Computed values

| Formula | Symmetry | Case | Theory | Remark | Result | measured |
|---|---|---|---|---|---|---|
| zinc-blende SiGe | F-43m | (110) surface, 9.8 Å film, hydrogen-capped | DFT (LDA) | - | electron affinity 3.42 eV | - |
| Hg2Sb2Te5 | P-3m1 | neutral F_i, relative to the pure elements, supercell of 36 atoms | PET-MAD-S 1.6 (machine-learned potential) | doubtful: it includes the strain energy of another functional's geometry | formation energy -1.63 eV | - |
| Al2PAs | R3m | (11-20) slab, 9.9 Å thick | RPBE | - | electron affinity 4.54 eV | - |
| Ta3Nb3P4N2 | C2 | - | LAK | doubtful: it includes the strain energy of another functional's geometry | energy of mixing from TaNbP2 and TaNbN2 in the C2 structure 256.2 meV/atom | - |
| SnBaO2 | P2_1/c | (0 1 0) slab, 10.9 Å thick | DFT-PBEsol | - | electron affinity 1.53 eV | - |
| KRbBrI | P4/mmm | (1 1 0) slab, 3.5 Å thick | DFT-PBE | - | surface energy 0.10 J/m2 | - |
| AlZr2N | P6_3/mmc | - | DFT (LDA) | - | density of states within about 0.2 eV of the Fermi level 0.371 states/eV per atom | - |
| RhRu2 | Cmcm | (0 0 1) slab, 10.7 Å thick | DFT-r2SCAN | doubtful: it includes the strain energy of another functional's geometry | surface energy 2.69 J/m2 | - |
| GaInN2 | P-4m2 | - | DFT-PBE | - | calculated widest gap near the Fermi level 0.376 eV; calculated gap between filled and empty levels 0.376 eV | In0.5Ga0.5N (alloy, wurtzite, P63mc): band gap = 1.75 eV (film, 295 K, optical absorption) |
| InScLi2O4 | I-4m2 | - | DFT-r2SCAN | - | hole mass (harmonic mean over directions) 0.857 m_e; shear modulus (Hill average) 67.89 GPa; Young's modulus (Hill average) 169.9 GPa; elastic constant C11 256.9 GPa; elastic constant C12 144.1 GPa | - |
| NbTiGe2 | Cmmm | (0 1 0) slab, 7.0 Å thick | DFT-PBEsol | - | work function 4.03 eV | - |
| Ga4PAsSb2 | P1 | neutral Ga_Sb (site 1 of 2), 32-atom supercell | DFT-PBEsol | - | density of states within about 0.4 eV of the Fermi level 0.153 states/eV per atom | - |
| silicon | C2/m | (0 0 1) slab, H-terminated 11.1 Å slab | DFT-r2SCAN | - | calculated smallest direct gap 1.563 eV | bulk Si (Fd-3m): smallest direct gap = 3.38 eV (298 K, approximate, transition at zone centre, electromodulation reflectance) |
| BAl2P2As | Imm2 | (100) surface, 7.3 Å film | SCAN | doubtful: it includes the strain energy of another functional's geometry | surface energy 0.99 J/m2 | - |
| IrScSi3 | I4mm | (1 0 0) slab, 4.1 Å thick | MACE-MPA-0 (machine-learned potential) | - | surface energy 1.13 J/m2 | - |
| Ge3Si3N8 | R3 | neutral V_N (next to 2 Ge and 1 Si), relative to the pure elements, supercell of 28 atoms | DFT (LDA) | doubtful | formation energy 3.67 eV | - |